Simulation summary

compound & space group & system & functional & remark & average volume per atom [Å^3/atom] & experiment \\
\hline
scandium fluoride & P6$_3$/mmc & - & SevenNet-0 (machine-learned potential) & - & 10.1 & ScF3 (Pm-3m): volume = 16.15 Å³/atom (300 K, diffraction) \\
Cr1 Rh3 & Pm$\bar{3}$m & -2% isotropic strain within the (001) plane & r²SCAN & doubtful & 13.4 & - \\
Heusler ZrPd$_2$In & - & - & SevenNet-l3i5 (machine-learned potential) & - & 18.3 & - \\
Be3 S3 Se1 Sn1 & Pmm2 & - & LDA & - & 17.7 & - \\
Cd2 S2 Se1 Sn1 & I4mm & - & GGA-PBEsol & - & 21.9 & - \\
Ca1 Co4 Mg1 & F$\bar{4}$3m & [001] axis strained uniaxially by -0.75% & PET-OMat-S (machine-learned potential) & - & 14.5 & - \\
Co3 Fe4 Ni1 & I4/mmm & - & GGA-PBEsol & - & 11.0 & - \\
Co3 Ga2 Sn2 & R$\bar{3}$m & - & GGA-PBEsol & - & 14.6 & - \\
theta-Al$_2$Cu & I4/mcm & -2.4% isotropic strain within the (100) plane & HSE & - & 14.2 & unstrained Al2Cu (I4/mcm): volume = 14.96 Å³/atom (diffraction) \\
Sr2SnH8 & C2/m & - & PET-MAD-S 1.6+D3(BJ) (machine-learned potential) & - & 14.5 & - \\
Pb3 S1 Se3 Zn1 & Amm2 & at a pressure of 1.5 GPa & GGA-PBEsol & - & 25.8 & - \\
hexagonal cadmium selenide & - & [1$\bar{1}$00] axis strained uniaxially by +2.4% & Stillinger-Weber (force field) & - & 28.0 & unstrained CdSe (P63mc): volume = 28.05 Å³/atom (diffraction) \\
Ba3RhC3N3 & P63/m & at 8 GPa & r²SCAN & - & 19.2 & - \\
1T-platinum diselenide & P$\bar{3}$m1 & +1.5% isotropic strain within the (0001) plane & LDA & doubtful: it relaxed to a cell whose proportions differ from the given one's by over 8% & 19.4 & unstrained PtSe2 (P-3m1): volume = 20.18 Å³/atom (diffraction) \\
CH$_4$As$_2$Te & P2$_1$/c & - & HSE06+D3(BJ) & - & 18.1 & - \\
S1 Se3 Te2 Zr3 & P3m1 & - & rev-vdW-DF2 & - & 26.5 & - \\